First-principles data

Na2AuP [Cmcm], ε = +1% along [001], all other strain components zero
functional: GW (G0W0@PBE)
calculated band-gap energy: 0.57 eV

Pd6Li6Zn2SnGe [Fmm2]
functional: PET-OMat-S (machine-learned potential)
lowest zone-center optical phonon frequency (negative if imaginary): 39.08 cm-1

tungsten(IV) selenide (WSe2) [Pa-3]
functional: rev-vdW-DF2
density of states within about 0.4 eV of the Fermi energy: 1.148 states/eV per atom
G_Hill: 52.45 GPa
polycrystalline Young's modulus (Hill): 138.6 GPa
energy relative to the 2H phase: 640.9 meV per atom
ν_VRH: 0.321
aggregate compressional wave velocity V_P: 4.582 km/s
experimental value: WSe2 (P63/mmc): Young's modulus = 258.6 GPa (monolayer)

Ca3ZnO4 [P-6m2]
functional: HSE06@PBE
calculated E_g^dir: 3.808 eV

BaSr2Nb3O9 [P4/mmm]
functional: DFT-r2SCAN
a: 4.052 Å
unit cell dimension c: 12.21 Å
theoretical density: 6.088 g/cm^3
average nearest-neighbour interatomic distance: 2.190 Å
shortest center-to-vertex distance in the Ba coordination polyhedron: 2.865 Å
longest Ba bond length in the first coordination shell: 2.919 Å

Sc2GaN3 [P-3m1], cell parameters taken from Sc2AlN3
functional: DFT-PBE
Debye characteristic temperature from elastic data: 739.4 K

SnSiO4 [Cmmm], at 5 GPa
functional: DFT-PBEsol
direction-averaged hole mass m_h (harmonic mean): 1.310 m₀

4H-copper, +1.5% [11-20] uniaxial strain
functional: GFN1-xTB (tight binding)
cell volume per atom: 14.1 Å3/atom
experimental value: unstrained Cu (Fm-3m): volume = 11.81 Å³/atom (diffraction)

cubic tripotassium bismuthide, +2% [110] uniaxial strain
functional: GLLB-SC
calculated band-gap energy: 1.78 eV

Mg4SnSiO8 [F-43m]
functional: MACE-MPA-0+D3(BJ) (machine-learned potential)
remark: without LO-TO splitting
maximum zone-center phonon frequency (no LO-TO splitting): 775 cm-1

La2Co2O3Se2 [I4/mmm], alternating spin-up and spin-down (101) planes
functional: DFT (LDA)
remark: doubtful
density of states within about 0.2 eV of the Fermi energy: 0.618 states/eV per atom

ordered GaSe0.5S0.5 [P3m1]
functional: HSE06@PBE
calculated band-gap energy: 1.81 eV